First-principles data

CuLiMgS₂ (space group P3m1, trigonal) | DFT (r2SCAN) | volume 17.5 Å³/atom
GeH₆K₂O₆ (space group R3̄, rhombohedral) | DFT (r2SCAN) | volume 9.7 Å³/atom
BaMgSb₂ (space group I4/mmm, tetragonal) | r2SCAN+rVV10 | volume 32.0 Å³/atom
LuPbPd (space group P6̄2m, hexagonal) | DFT (r2SCAN) | volume 21.7 Å³/atom
Pd₈Pt₁₁Zn₅ (space group P4/mmm, tetragonal) | DFT (r2SCAN) | volume 14.7 Å³/atom
ordered In₀.₅Al₀.₅Sb (space group P3m1, trigonal) | r2SCAN+rVV10 | volume 31.8 Å³/atom
BMgO₄Sb (space group Pnma, orthorhombic) | r2SCAN+rVV10 | volume 12.2 Å³/atom
B₂Ba₃Se₆ (space group C2/c, monoclinic) | r2SCAN+rVV10 | volume 28.1 Å³/atom
Hf7O10F8 (space group Pc) | hybrid DFT (HSE06) | volume 12.9 Å³/atom
GeLi₂Zn (space group F4̄3m, cubic) | DFT (r2SCAN) | volume 14.2 Å³/atom; vs experiment: volume 14.28 Å³/atom (diffraction)
Br₄KSb (space group P2/c, monoclinic) | r2SCAN+rVV10 | volume 34.1 Å³/atom
AlAuHf (space group P6₃mc, hexagonal) | DFT (r2SCAN) | volume 18.3 Å³/atom
N₃PTi (space group Cc, monoclinic) | DFT (r2SCAN) | volume 12.6 Å³/atom
CaZn2 (space group Imma) | r2SCAN+rVV10 | volume 20.3 Å³/atom
Au₂BaO₄ (space group I4₁/a, tetragonal) | r2SCAN+rVV10 | volume 15.1 Å³/atom; vs experiment: volume 15.14 Å³/atom (diffraction)
BiMnMoTe4 (space group R3m) | r2SCAN+rVV10 | volume 29.1 Å³/atom
Al₄Hf₅ (space group P6₃/mcm, hexagonal) | DFT (r2SCAN) | volume 19.1 Å³/atom
Li₆Si₄Sr (space group R3̄c, rhombohedral) | DFT (r2SCAN) | volume 18.4 Å³/atom
Cr₂O₈RbTl₃ (space group P2₁/m, monoclinic) | r2SCAN+rVV10 | volume 17.3 Å³/atom
B₂Na₃O₆Y (space group P2₁/c, monoclinic) | DFT (r2SCAN) | volume 12.1 Å³/atom; vs experiment: volume 12.17 Å³/atom (diffraction)
As₂K₂Pd (space group Cmcm, orthorhombic) | r2SCAN+rVV10 | volume 27.4 Å³/atom
Au₃Rb₂Tl (space group Pmma, orthorhombic) | r2SCAN+rVV10 | volume 28.8 Å³/atom; vs experiment: volume 28.76 Å³/atom (293 K, diffraction)
AgKO₂ (space group Cmcm, orthorhombic) | r2SCAN+rVV10 | volume 17.9 Å³/atom
STe (space group P3₂21, trigonal) | DFT (r2SCAN) | volume 31.0 Å³/atom